Calculated properties

GFN1-xTB (tight binding) predicts that Ti₂Mo₂S₅Se₃ (space group P3m1, No. 156) (remark: doubtful: it relaxed to a cell whose proportions differ from the given one's by over 8%; without LO-TO splitting) has a highest Γ-point phonon frequency of 382 1/cm. PET-MAD-S 1.6+D3(BJ) (machine-learned potential) gives AgAuZnSiSe₄ (space group I4̄, No. 82) (remark: without LO-TO splitting) a highest Γ-point phonon frequency of 407 1/cm. PET-MAD-S 1.6 (machine-learned potential) gives Zn₂Ge (space group Fm3̄m, No. 225) (in the unit cell of Zn₂Si) (remark: without LO-TO splitting) a highest Γ-point phonon frequency of 168 1/cm. r2SCAN meta-GGA predicts that LaPdSi (space group P6̄m2, No. 187) (ε = +2.4% along [11̄00], all other strain components zero) (remark: without LO-TO splitting) has a highest Γ-point phonon frequency of 280 1/cm. PET-OMat-S (machine-learned potential) gives Zr₈Ni₃Ge (space group P422, No. 89) (in the unit cell of Zr₈Si₃Ge) (remark: without LO-TO splitting) a highest Γ-point phonon frequency of 213 1/cm. rigid-ion Morse (force field) predicts that calcium oxide (space group P6₃/mmc, No. 194) (remark: without LO-TO splitting) has a highest Γ-point phonon frequency of 632 1/cm. Measurements on CaO (Fm-3m) find a highest zone-centre phonon of 295 cm⁻¹ (infrared dielectric response). PET-OMat-S+D3(BJ) (machine-learned potential) predicts that krypton (space group P6₃/mmc, No. 194) (at p = 2 GPa) (remark: without LO-TO splitting) has a highest Γ-point phonon frequency of 79 1/cm. PET-MAD-S 1.6 (machine-learned potential) predicts that Cs₄Mg₂Pb₂As₃P (space group Fmm2, No. 42) (remark: without LO-TO splitting) has a highest Γ-point phonon frequency of 231 1/cm. r²SCAN+D3(BJ) gives TiSHI (space group R3m, No. 160) (remark: without LO-TO splitting) a highest Γ-point phonon frequency of 966 1/cm. r2SCAN meta-GGA gives ordered Ga₀.₅Al₀.₅P (space group P4̄m2, No. 115) (under biaxial strain of -2.4% in the (110) plane) (remark: without LO-TO splitting) a highest Γ-point phonon frequency of 470 1/cm. r2SCAN meta-GGA predicts that PdP2O6 (space group Pmna) (+3% uniaxial strain along [100]) (remark: without LO-TO splitting) has a highest Γ-point phonon frequency of 1188 1/cm. rev-vdW-DF2 predicts that CdI2-type silicon disulfide (remark: without LO-TO splitting) has a highest Γ-point phonon frequency of 559 1/cm. In experiments on SiS2 (bulk chain structure of edge-sharing tetrahedra, Ibam), the highest zone-centre phonon is 630 cm⁻¹ (Raman). PET-OMAD-S (machine-learned potential) predicts that WTaCu₂ (space group P6̄m2, No. 187) (remark: without LO-TO splitting) has a highest Γ-point phonon frequency of 221 1/cm. DFT (PBEsol) gives TiCoPtGa (space group I4̄m2, No. 119) (at p = 8 GPa) (remark: without LO-TO splitting) a highest Γ-point phonon frequency of 305 1/cm. HISS predicts that Ti₃AuN (space group Pm3̄m, No. 221) (under biaxial strain of +3% in the (001) plane) (remark: doubtful: the cells may be in different spin or electronic states, so their differences needn't come from the stated change; without LO-TO splitting) has a highest Γ-point phonon frequency of 695 1/cm. DFT (PBEsol) gives LaAu₂Si₂ (space group I4/mmm, No. 139) (remark: without LO-TO splitting) a highest Γ-point phonon frequency of 427 1/cm. r2SCAN meta-GGA gives NaRhGa (space group P4/nmm, No. 129) (remark: without LO-TO splitting) a highest Γ-point phonon frequency of 267 1/cm. PET-OMAD-S (machine-learned potential) gives Na₅AuO₂Te (space group P4/mmm, No. 123) (remark: without LO-TO splitting) a highest Γ-point phonon frequency of 606 1/cm. HSE06 hybrid DFT predicts that beta-copper aluminum oxide (remark: without LO-TO splitting) has a highest Γ-point phonon frequency of 835 1/cm. In experiments on CuAlO2 (delafossite, R-3m), the highest zone-centre phonon is 767 cm⁻¹ (powder, Raman spectroscopy). PET-MAD-S 1.6+D3(BJ) (machine-learned potential) predicts that MgCdHgTe3 (space group Cm) (remark: without LO-TO splitting) has a highest Γ-point phonon frequency of 257 1/cm. DFT (PBEsol) predicts that Ti₅Mo (space group Cmmm, No. 65) (in the unit cell of V₅Mo) (remark: without LO-TO splitting) has a highest Γ-point phonon frequency of 327 1/cm. DFT (PBEsol) predicts that Hf₂SiP₃ (space group P4̄m2, No. 115) (remark: without LO-TO splitting) has a highest Γ-point phonon frequency of 330 1/cm. HSE06 hybrid DFT predicts that Zr₄SnPN₂ (space group P6̄m2, No. 187) (remark: without LO-TO splitting) has a highest Γ-point phonon frequency of 503 1/cm. PET-OMat-S+D3(BJ) (machine-learned potential) predicts that ZnIn₂SnN₄ (space group I4̄, No. 82) (strained +4.5% in shear between [100] and [001]) (remark: without LO-TO splitting) has a highest Γ-point phonon frequency of 602 1/cm. HSE06 hybrid DFT predicts that Ni3Sn4 (space group C2/m) (at 20 GPa) (remark: without LO-TO splitting) has a highest Γ-point phonon frequency of 310 1/cm. r2SCAN meta-GGA predicts that Ba₂CaGeTe₄ (space group P2/m, No. 10) (remark: without LO-TO splitting) has a highest Γ-point phonon frequency of 180 1/cm. r2SCAN meta-GGA predicts that 4H-silicon carbide (space group P6₃mc, No. 186) (under biaxial strain of -1.5% in the (112̄0) plane) (remark: without LO-TO splitting) has a highest Γ-point phonon frequency of 960 1/cm. When unstrained SiC (3C (zinc blende), F-43m) is measured, the highest zone-centre phonon is 797.5 cm⁻¹ (292 K, FTIR reflectance). DFT (PBEsol) gives Ca₂Cu₂PAs (space group P6̄m2, No. 187) (uniaxial [11̄00] strain of -0.8%) (remark: without LO-TO splitting) a highest Γ-point phonon frequency of 288 1/cm. HSE06 hybrid DFT gives tetragonal rutile vanadium dioxide ((110)-plane biaxial strain: +1.5%, cell clamped out of plane) (remark: doubtful: the result may have an error that comes from the set-up or the analysis; without LO-TO splitting) a highest Γ-point phonon frequency of 766 1/cm. When unstrained VO2 (low-temperature phase, P21/c) is measured, the highest zone-centre phonon is 710 cm⁻¹ (infrared-active, E perpendicular to a_m, infrared spectroscopy). r2SCAN meta-GGA gives Ga5N2PAs2 (space group R3m) (remark: without LO-TO splitting) a highest Γ-point phonon frequency of 627 1/cm. PET-OMat-S (machine-learned potential) gives CsCl2 (space group C2/m) (on the lattice of CsBr2) (remark: without LO-TO splitting) a highest Γ-point phonon frequency of 360 1/cm. HSE06 hybrid DFT gives delafossite silver indium oxide (space group R3̄m, No. 166) (remark: without LO-TO splitting) a highest Γ-point phonon frequency of 616 1/cm. Experiment gives it a highest zone-centre phonon of 614 cm⁻¹ (3-layer polytype, powder, Raman).